Simulation summary

Nb<sub>32</sub>Ge<sub>15</sub>C (Cm)
functional: r²SCAN
mean atomic volume: 16.9 Å³ per atom

intermetallic Fe<sub>8</sub>AuAl (Pmma)
functional: r²SCAN
mean atomic volume: 12.5 Å³ per atom

PbO2 (P4/nmm)
functional: r²SCAN
mean atomic volume: 18.0 Å³ per atom
observed: PbO2 (P42/mnm): volume 13.87 Å³/atom (diffraction)

indium tantalum fluoride (InTaF<sub>6</sub>) (Ia-3)
functional: r²SCAN
mean atomic volume: 17.6 Å³ per atom